First-principles data

According to r2SCAN+rVV10, RbInSb4(11-2) in C2 (remark: may be polar) has a surface energy of 0.4 J/m².
At the r²SCAN level, Mn7Ni4Al5 in P-43m shows a volume of 13 Å³ per atom.
At the r²SCAN level, La2MgPd3Be12 in P6/mmm shows a volume of 13 Å³ per atom.
According to Meep, on r2SCAN, Ba2Ta5Nb10O32 in P1 (gap: HSE06, wavelength: 248, period: 100, width: 30, height: 150) has a wire-grid extinction ratio at 248 nm of 41.8 dB and a wire-grid transmittance at 248 nm of 40 %.
At the r²SCAN level, the (114) surface of Pd3PtZn4 in I4/mmm shows a work function of 4.8 eV.
According to r²SCAN, Cs2AuPO4 in Cc has a volume of 23 Å³ per atom.
At the HSE06 level, CaLu2O4 in Fd-3m (temperature: 300) shows a lattice thermal conductivity in its best direction at 300 K by the Boltzmann equation in HSE06 of 14.85 W/(m K), a mean lattice thermal conductivity with one isotope of each element at 300 K by the Boltzmann equation in HSE06 of 14.87 W/(m K), a share of the heat-carrying phonons' scattering that is by four-phonon collisions at 300 K by the Boltzmann equation in HSE06 of 3.3 %, a free path beyond which half of the heat is carried at 300 K by the Boltzmann equation in HSE06 of 173.4 nm, a lattice thermal conductivity along a at 300 K by the Boltzmann equation in HSE06 of 14.85 W/(m K) and a lattice thermal conductivity along b at 300 K by the Boltzmann equation in HSE06 of 14.85 W/(m K).
According to r²SCAN, Ir2Pt6BeSi3(130) in Cmmm has a surface energy of 2.3 J/m².
At the HSE06 level, Ti3TaFe2NiIrAs4 in Cm shows a computed band gap of 1.1 eV.
According to r²SCAN, Cu3Au-type Ni3Pt has a density of 12.96 g/cm³, an energy above competing phases of -10 meV/atom, a cohesive energy of 5.00 eV/atom and a states at Fermi level of 1.29 per eV per atom.
At the a learned potential, at 300 K with vibrations, on a structure that the potential relaxed and DFT didn't level, LaPd3 in Pm-3m shows a volume at 300 K with vibrations by a learned potential of 18.27 Å³ per atom. In experiments on it, the volume is 18.98 Å³/atom (diffraction).
According to HSE06, Si2Te3 in C2 has a formation energy of -0.1 eV per atom. Measurements on Si2Te3 (P-31c) find a formation enthalpy of -18.6 kcal/mol (298 K).